Calculated properties

DFT (r2SCAN) gives orthorhombic ZrAu<sub>3</sub> (Pmmn) a DOS near E<sub>F</sub> (about ±0.2 eV) of 0.486 states/eV per atom, a VRH shear modulus G of 48.90 GPa, a VRH-averaged elastic modulus E of 133.0 GPa, a polycrystalline Poisson's ratio ν (Hill average) of 0.360, a v<sub>L</sub> (polycrystal) of 3.798 km/s and an isotropic aggregate V<sub>S</sub> of 1.776 km/s. revTPSS predicts that cubic LiHfRhPb (F-43m) has a direction-averaged hole mass m<sub>h</sub> (harmonic mean) of 0.573 m_0. DFT (r2SCAN) predicts that WNi4Al3 (I4/mmm) (-2% uniaxial strain along [001]) has a V/N of 12.3 A^3/atom. r2SCAN+D4 predicts that triclinic C<sub>3</sub>F<sub>6</sub> (P-1) (at 2 GPa) has a computed bandgap energy of 5.31 eV. hybrid DFT (HSE06) predicts that monoclinic Mg<sub>2</sub>HfZrN<sub>4</sub> (P2/m) (-2% biaxial strain in the (001) plane) has an a-axis length of 5.327 Å, a unit-cell parameter b of 3.129 Å, a unit-cell parameter c of 5.549 Å, a mass density of 7.122 g/cm^3, an average nearest-neighbour interatomic distance of 2.200 Å and a shortest Zr–neighbor distance in the first coordination shell of 2.189 Å. hybrid DFT (HSE06) predicts that rhombohedral CaZn<sub>2</sub>Ga (R-3m) has a frequency of the lowest Γ-point optical mode (negative values denote imaginary frequencies) of 13.20 cm^-1. r2SCAN+SOC gives orthorhombic CsNaMgCdBi<sub>2</sub> (Pmm2) a DOS near E<sub>F</sub> (about ±0.2 eV) of 0.021 states/eV per atom. DFT-PBEsol gives cubic AgSnBi (P-43m) a bulk modulus B of 66 GPa. hybrid DFT (HSE06) predicts that rhombohedral Na<sub>2</sub>MnTeO<sub>6</sub> (R3) (spins alternating (10-10) planes) has a largest local magnetic moment (spin contribution) of 2.957 μB. r2SCAN+SOC gives ZrTi2S (Cmcm) a formation enthalpy of -1.00 eV atom⁻¹. WC gives tetragonal Ti<sub>2</sub>Ta<sub>2</sub>AgCu<sub>5</sub> (P4mm) a computed bandgap energy of 0.00 eV. MACE-MPA-0 (machine-learned potential) gives monoclinic HfVCo<sub>2</sub>B<sub>6</sub> (C2/m) (remark: without LO-TO splitting) a highest Γ-point phonon frequency of 896 cm^-1. TASK gives tetragonal HfZrGe<sub>2</sub>O<sub>8</sub> (P-42m) a computed min. direct gap of 2.670 eV. M11 predicts that rhombohedral RbLaS₂ (R-3m) (same cell size and shape as RbLaSe₂) has a computed bandgap energy of 8.02 eV. In experiments on RbLaS2 (R-3m), the band gap is 3.84 eV (doped, band edge in photoluminescence excitation). DFT (LDA) predicts that TaNbAs2 (Imm2) (+2.4% biaxial strain in the (001) plane) has a total energy per atom referenced to zero strain of 19.71 meV atom⁻¹ and a ⟨σ<sub>∥</sub>⟩ (tension positive) of 7.609 GPa. AK13 predicts that trigonal RaMnTeO<sub>6</sub> (P312) (at 4 GPa) has a magnetic moment of 0.33 μB/atom. hybrid DFT (HSE06) gives tetragonal W<sub>3</sub>GeSi<sub>5</sub> (I4mm) a computed bandgap energy of 0.00 eV. DFT-PBEsol predicts that MnIr2Ga4 (R-3m) has a formation enthalpy of -0.39 eV atom⁻¹. DFT-PBEsol gives MnP-type PdSi (Pnma) (+1.5% uniaxial strain along [010]) a DOS near E<sub>F</sub> (about ±0.2 eV) of 0.228 states/eV per atom, a total energy per atom referenced to zero strain of 0.913 meV atom⁻¹ and a uniaxial stress (tension positive) of 1.429 GPa. MN12-SX gives trigonal Cs<sub>2</sub>Li<sub>4</sub>UO<sub>6</sub> (P-3m1) a computed min. direct gap of 4.570 eV. DFT-PBEsol gives Pt (-2.4% uniaxial strain along [001]) a DOS near E<sub>F</sub> (about ±0.2 eV) of 1.804 states/eV per atom, an average v<sub>F</sub> of 4.221 10⁵ m/s, a total energy per atom referenced to zero strain of 3.158 meV atom⁻¹ and a uniaxial stress (tension positive) of -2.974 GPa. MS1 predicts that tetragonal Sc<sub>4</sub>AsTe<sub>4</sub> (I4/m) (remark: doubtful: it includes the strain energy of another functional's geometry) has a formation enthalpy of -1.25 eV atom⁻¹. BEEF-vdW gives monoclinic BaSeP<sub>2</sub>O<sub>8</sub> (C2/m) a computed bandgap energy of 2.99 eV. DFT (r2SCAN) predicts that MgLa2PbO6 (R-3) has a strong-absorption onset (α = 10 μm⁻¹) of 3.696 eV, a reflectance at 589 nm of 14.75 %, a refractive index at 589 nm of 2.247, an extinction coefficient k at 589 nm of 0.000, a refractive index at 193 nm of 2.426 and an extinction coefficient k at 193 nm of 0.829.